{"formula": "potassium cobalt antimonide KCo2Sb2", "sg": "I4/mmm, no. 139", "xc": "r2SCAN", "magnetic moment [μ_B/atom]": 0.72}
{"formula": "Li2Ni2TeO6", "sg": "Cm, no. 8", "xc": "HSE06", "magnetic moment [μ_B/atom]": 0.00}
{"formula": "ZnSn(BO3)2", "sg": "R-3, no. 148", "xc": "HSE06", "magnetic moment [μ_B/atom]": 0.00}
{"formula": "barium neodymium iron oxide BaNd2FeO5", "sg": "I4/mcm, no. 140", "xc": "r²SCAN+U", "remark": "4f moments left out", "magnetic moment [μ_B/atom]": 0.00}
{"formula": "intermetallic Ba2Al5", "sg": "Cmcm, no. 63", "xc": "r2SCAN", "magnetic moment [μ_B/atom]": 0.03}
{"formula": "calcite-type InBO3", "sg": "R-3c", "xc": "r2SCAN", "magnetic moment [μ_B/atom]": 0.00}
{"formula": "intermetallic Hf3Ni2CuGa3", "sg": "P-62m, no. 189", "xc": "r2SCAN", "magnetic moment [μ_B/atom]": 0.00}
{"formula": "YCd3", "sg": "Cmcm", "xc": "r2SCAN", "magnetic moment [μ_B/atom]": 0.00}
{"formula": "SrCN2", "sg": "I4/mcm, no. 140", "xc": "HSE06", "magnetic moment [μ_B/atom]": 0.00}
{"formula": "rubidium gold hydride Rb3AuH5", "sg": "I4/mcm, no. 140", "xc": "r2SCAN", "magnetic moment [μ_B/atom]": 0.00}
{"formula": "silver palladium oxide AgPdO2", "sg": "P2/m, no. 10", "xc": "r²SCAN+rVV10", "magnetic moment [μ_B/atom]": 0.00}
{"formula": "intermetallic FePtAu", "sg": "P4mm, no. 99", "xc": "r2SCAN", "magnetic moment [μ_B/atom]": 1.19}
{"formula": "manganese iron oxide Mn2FeO3", "sg": "C2/c, no. 15", "xc": "r²SCAN+U", "magnetic moment [μ_B/atom]": 0.00}
{"formula": "lead iron bromide PbFeBr4", "sg": "C2/m, no. 12", "xc": "r²SCAN+rVV10", "magnetic moment [μ_B/atom]": 0.00}
{"formula": "intermetallic Gd2Co6Ni11", "sg": "R-3m, no. 166", "xc": "PBE", "magnetic moment [μ_B/atom]": 0.01}
{"formula": "BaSrBe4P4", "sg": "Cmmm", "xc": "r2SCAN", "magnetic moment [μ_B/atom]": 0.00}
{"formula": "gallium rhenium oxide GaRe2O6", "sg": "P4_2/mnm, no. 136", "xc": "PBEsol", "magnetic moment [μ_B/atom]": 0.00}
{"formula": "Sr2CrOsO6", "sg": "R-3", "xc": "r²SCAN+rVV10", "magnetic moment [μ_B/atom]": 0.00, "lab value": "saturation moment per atom = 0.022 μB (polycrystal, 4.5 K, vibrating-sample magnetometry up to 35 T)"}
{"formula": "titanium vanadium bromide TiVBr6", "sg": "C2, no. 5", "xc": "r²SCAN+U+rVV10", "remark": "the magnetic order is undecided", "magnetic moment [μ_B/atom]": 0.38}
{"formula": "GeF3", "sg": "Fm-3m, no. 225", "xc": "HSE06", "magnetic moment [μ_B/atom]": 0.00}
{"formula": "actinium oxide Ac2O3", "sg": "P-3m1, no. 164", "xc": "r2SCAN", "magnetic moment [μ_B/atom]": 0.00}
{"formula": "yttrium rhodium silicide Y5RhSi3", "sg": "P6_3/mcm, no. 193", "xc": "r2SCAN", "magnetic moment [μ_B/atom]": 0.00}
{"formula": "perovskite NaNiF3", "xc": "r²SCAN+rVV10", "magnetic moment [μ_B/atom]": 0.00, "lab value": "NaNiF3 (phase not stated): saturation moment per atom = 0.0118 μB (in a saturating field, 77 K, weak ferromagnetic moment of canted antiferromagnet)"}
{"formula": "rubidium zinc aluminum phosphide RbZnAl2P3", "sg": "P4_2/mmc, no. 131", "xc": "r2SCAN", "magnetic moment [μ_B/atom]": 0.00}
{"formula": "rutile-type CrO2", "xc": "PBE", "magnetic moment [μ_B/atom]": 0.67, "lab value": "saturation moment per atom = 0.677 μB (0 K)"}
{"formula": "cesium barium europium telluride Cs4BaEuTe4", "sg": "I222, no. 23", "xc": "PBE", "magnetic moment [μ_B/atom]": 0.70}
{"formula": "intermetallic W3Ir", "sg": "P6_3/mmc, no. 194", "xc": "r2SCAN", "magnetic moment [μ_B/atom]": 0.00}
{"formula": "LiNbO3-type LiOsO3", "xc": "PBE", "magnetic moment [μ_B/atom]": 0.00}
{"formula": "Cs2C12(C2O4)", "sg": "P-1, no. 2", "xc": "r²SCAN+rVV10", "magnetic moment [μ_B/atom]": 0.00}
{"formula": "rock-salt MgSe", "xc": "r²SCAN+rVV10", "magnetic moment [μ_B/atom]": 0.00}
{"formula": "thallium lead iodide Tl6PbI10", "sg": "P-31c, no. 163", "xc": "r²SCAN+rVV10", "magnetic moment [μ_B/atom]": 0.00}
{"formula": "Ba2Ac4CoIn2", "sg": "Immm", "xc": "r2SCAN", "remark": "the magnetic order is undecided", "magnetic moment [μ_B/atom]": 0.00}